Computed values

* rhombohedral ScAlN2 (R-3m): PET-MAD-S 1.6+D3(BJ) (machine-learned potential) (remark: without LO-TO splitting) highest zone-center phonon 736 cm-1
* hexagonal Mo3ReS8 (P-6m2), uniaxially strained by -3% along [1-100]: PBE+D3(BJ) lattice constant a 3.079 Å, lattice constant c 24.16 Å, density 6.013 g/cm³, mean distance to the nearest neighbour 2.380 Å, shortest distance from S to its first shell of neighbours 2.375 Å, longest distance from S to its first shell of neighbours 2.408 Å
* Y3AlO6 (Cm): DFT-LDA (remark: doubtful) hole mass (harmonic mean over directions) 1.311 m_e
* tetragonal TaTe4 (tantalum tetratelluride) (P4/mcc): TPSS theoretical band gap 0.00 eV [experiment: band gap = 0 eV (metallic, no gap)]
* Fe3Co3PtNi5 (Pm), +2.4% uniaxial strain along [001]: DFT-LDA density of states within about 0.4 eV of the Fermi level 0.905 states/eV per atom, spin polarisation near the Fermi level -40.79 %, largest spin moment on one atom 2.774 μB
* hexagonal Hf6BiSb (P-6m2): DFT (PBE) formation energy -0.10 eV/atom
* rhombohedral Bi3SbTe6 (R3m), -1.5% (0001) biaxial strain: r2SCAN meta-GGA theoretical smallest direct gap 0.682 eV
* NaTl2MnO3 (P42/mnm): PBE+U largest spin moment on one atom 3.820 μB
* orthorhombic LaNiCd (Pnma): DFT (PBE) volume 22.3 Å³/atom
* rhombohedral Si2CGe (R3m): GFN1-xTB (tight binding) volume 16.6 Å³/atom
* tetragonal LuOBiS2 (P4/nmm): MACE-MPA-0+D3(BJ) (machine-learned potential) bulk modulus 66 GPa
* β-LiAl (Fd-3m), +1% biaxial strain in the (111) plane: MACE-MPA-0 (machine-learned potential) volume 16.2 Å³/atom
* cubic In2O (indium(I) oxide) (Pn-3m): DFT (PBE) volume 22.7 Å³/atom
* orthorhombic Fe2CoNi (Pmmm), -1% (001) biaxial strain: EAM (force field) volume 11.2 Å³/atom
* trigonal InGa2P3 (P3m1): DFT (PBEsol) density 4.405 g/cm³, mean distance to the nearest neighbour 2.386 Å, lattice constant a 3.934 Å, lattice constant c 19.54 Å, mean distance from the P site to its 4 nearest neighbours 2.422 Å
* cubic strontium hafnate (Pm-3m): HSEsol theoretical smallest direct gap 5.538 eV [experiment: SrHfO3 (Pnma): band gap = 6.1 eV (film, spectroscopic ellipsometry)]
* hexagonal Mo4CP2 (P-62m): SevenNet-l3i5 (machine-learned potential) formation energy -0.40 eV/atom
* orthorhombic Cs2CuNbSe4 (Fddd), uniaxially strained by +4.5% along [001]: DFT (PBE) theoretical smallest direct gap 2.048 eV
* Cu3TaSe2S2 (Cmm2), -1% biaxial strain in the (001) plane: DFT (PBE) volume 22.1 Å³/atom
* monoclinic Al5PAs2Sb2 (Cm), uniaxially strained by -1.2% along [001]: DFT (PBE) hole mass (harmonic mean over directions) 0.336 m_e, energy relative to the unstrained cell 1.279 meV/atom, uniaxial stress, positive in tension -1.339 GPa
* Fe7Co5Ni2 (P2/m), +1% uniaxial strain along [001]: DFT (PBEsol) volume 11.0 Å³/atom
* trigonal Al2AsSb (P3m1): B3PW91 theoretical smallest direct gap 1.357 eV
* monoclinic InGaTeSe (P2/m): r2SCAN meta-GGA lattice constant a 7.172 Å, lattice constant b 4.180 Å, lattice constant c 10.34 Å, density 6.288 g/cm³, mean distance to the nearest neighbour 2.886 Å, β of the conventional cell 90.44 °
* cubic Ni3Al (trinickel aluminide) (Pm-3m), lattice parameters set to Ni3Sb values: r2SCAN meta-GGA magnetic moment 0.24 μB/atom [experiment: unstrained Ni3Al (Pm-3m): saturation moment per atom = 0.0563 μB (magnetization measurement)]
* monoclinic CuGaSiO4 (Cc), +1.5% (001) biaxial strain: DFT (PBE) (remark: doubtful) hole mass (harmonic mean over directions) 3.032 m_e
* tetragonal CdSc2S4 (I-4): DFT (PBE) elastic Debye temperature 198.8 K
* MgAg2In (Fm-3m): rVV10 volume 19.6 Å³/atom
* orthorhombic SnGe2N4 (Imma), +2% biaxial strain in (001), no Poisson relaxation: DFT (PBEsol) electron effective mass 0.12 m_e
* Zn4SnGeSi2N8 (P1), -1% uniaxial strain along [100]: SevenNet-l3i5+D3(BJ) (machine-learned potential) volume 11.4 Å³/atom
* Pb2ZrTiO6 (Pmm2): r2SCAN meta-GGA (remark: doubtful: it includes the strain energy of another functional's geometry) formation energy -2.66 eV/atom
* CdZnPt2F12 (P-1): PBE+rVV10L theoretical band gap 1.97 eV
* orthorhombic W3Mo2Si10 (Fmmm), uniaxially strained by +1.5% along [100]: r2SCAN meta-GGA density of states within about 0.4 eV of the Fermi level 0.094 states/eV per atom